Calculated properties

According to PBEsol, ordered Ga₀.₆Al₀.₄P₀.₈As₀.₂ (#8) has a longitudinal speed of sound in a polycrystal of 6.298 km/s, a transverse speed of sound in a polycrystal of 3.602 km/s and an elastic Debye temperature of 433.8 K.
At the LDA level, a neutral Sn-on-Ge antisite in GeSi2C2Sn (Cm) (36-atom cell) shows a density of states within about 0.4 eV of the Fermi level of 0.108 states/eV per atom.
According to LDA+U, SnPbZrTiO₆ (#25) has an electron effective mass of 0.30 m_e.
At the PBEsol level, PtNiGe (#59) shows a density of states within about 0.2 eV of the Fermi level of 0.512 states/eV per atom, a shear modulus (Hill average) of 52.93 GPa, a Young's modulus (Hill average) of 145.8 GPa, a Poisson's ratio (Hill average) of 0.378, a longitudinal speed of sound in a polycrystal of 4.514 km/s and a transverse speed of sound in a polycrystal of 2.001 km/s.
According to HSE06, the (001) surface plane of orthorhombic CaBr₂ (10.8 Å film) has a calculated smallest direct gap of 5.509 eV.
According to r²SCAN+rVV10, a Sb_Pb center in β-PbO (#57) (1 in 16) has a substitution energy of 0.93 eV.
At the SevenNet-0 (machine-learned potential) level, InAlGa2O6 (R3) shows a formation energy of -2.05 eV/atom.
Measurements on PtS2 (1T layered, P-3m1) find a band gap of 1.03 eV (few layers, film, 3.8 nm, 77 K, STS). At the HSE06 level, a nanosheet of PtS₂ (#164) (2 layers) shows a calculated band gap of 1.48 eV.